Simulation summary

With MS1, we obtain for PdSn4 (Ccce, orthorhombic) (uniaxially strained by +1% along [100]) a V/N of 24 Å3/atom. Experimentally, unstrained PdSn4 (Ccce) has a volume of 23.55 Å³/atom (diffraction). With GGA-PBEsol, we obtain for Sc2MnCuSi4 (Amm2, orthorhombic) (-2.4% (001) biaxial strain) a V/N of 14 Å3/atom. Calculations on C11H6ClO3P (P-1, triclinic) (under 3 GPa) with rVV10 yield a V/N of 10 Å3/atom. When C11H6ClO3P (P-1) at ambient pressure is measured, the volume is 11.48 Å³/atom (143 K, diffraction). Calculations on Ba2SnTiO6 (P4/mmm, tetragonal) (space group Pmm2 prior to optimization) with WC yield a V/N of 13 Å3/atom. With rev-vdW-DF2, we obtain for V4ZrS10 (P-3m1, trigonal) (-2% (0001) biaxial strain) a V/N of 17 Å3/atom. With SevenNet-0 (machine-learned potential), we obtain for MnIrCoAl (P4/nmm) a V/N of 13 Å3/atom. Calculations on TaNb4Mo5 (P4/mmm, tetragonal) with GAM yield a V/N of 17 Å3/atom. With LDA, we obtain for Y4C3 (I-43d, cubic) (under 1.5 GPa) a V/N of 16 Å3/atom. With r²SCAN, we obtain for WCo2Zn (P4/mmm, tetragonal) a V/N of 12 Å3/atom. Calculations on P4Se3 (R-3m) with vdW-DF yield a V/N of 23 Å3/atom. With GGA-PBEsol, we obtain for rock-salt YSe (under 1.5 GPa) a V/N of 23 Å3/atom. Measurements on YSe (Fm-3m) at ambient pressure find a volume of 23.76 Å³/atom (diffraction). With r²SCAN, we obtain for Rb2KNb3O9 (P3m1) (at 3 GPa) a V/N of 13 Å3/atom.